Crystal  Symmetry  System  Method  Remark  Result  measured
HfNbNi  Ima2, #46  -  r2SCAN  -  density 11.06 g/cm³; mean distance to the nearest neighbour 2.610 Å; lattice constant a 4.992 Å; lattice constant b 6.286 Å; lattice constant c 6.316 Å; mean distance from the Hf site to its 15 nearest neighbours 3.049 Å  -
SrIn2I4  C2/m  -1.6% biaxial strain in the (010) plane  HSE06  -  calculated smallest direct gap 2.953 eV  -
Ba3MgO  Pm-3m  +2% biaxial strain in the (001) plane, other dimensions held  HSE06  -  density of states within about 0.2 eV of the Fermi level 0.792 states/eV per atom; energy relative to the unstrained cell 4.424 meV/atom; mean in-plane stress, positive in tension 0.936 GPa  -
YPd2Al  P63/mmc  at 6 GPa  optB86b-vdW  -  volume 17.7 Å³ per atom  -
Al3PN2  P3m1, #156  -  PET-OMAD-S (machine-learned potential)  -  shear modulus (Hill average) 68.16 GPa; Young's modulus (Hill average) 175.1 GPa; elastic constant C11 222.8 GPa; elastic constant C12 87.62 GPa; elastic constant C13 73.20 GPa; elastic constant C33 315.6 GPa  -
CuAu-ordered CuInTe2  P-4m2, #115  -  r2SCAN  -  bulk modulus 49 GPa  CuInTe2 (I-42d): bulk modulus 36 GPa
WTaNbMo3  Cmm2, #35  -  PET-MAD-S 1.6 (machine-learned potential)  -  formation energy -0.05 eV per atom  -
Re6AlGe  Pm-3  -  r2SCAN  without LO-TO splitting  highest zone-center phonon frequency 347 cm⁻¹  -
CdSe  R3m, #160  -  rev-vdW-DF2  -  volume 29.6 Å³ per atom  CdSe (P63mc): volume 28.05 Å³/atom (diffraction)
Ti3MoWAl  I4/mmm, #139  -  BEEF-vdW  -  formation energy -0.18 eV per atom  -
Ga7As6Sb  R3m  -  r²SCAN50+SOC  -  calculated band gap 2.36 eV  -
Zn6TeS4Se  Cm  -  GLLB-SC  -  hole mass (harmonic mean over directions) 0.445 m_e  -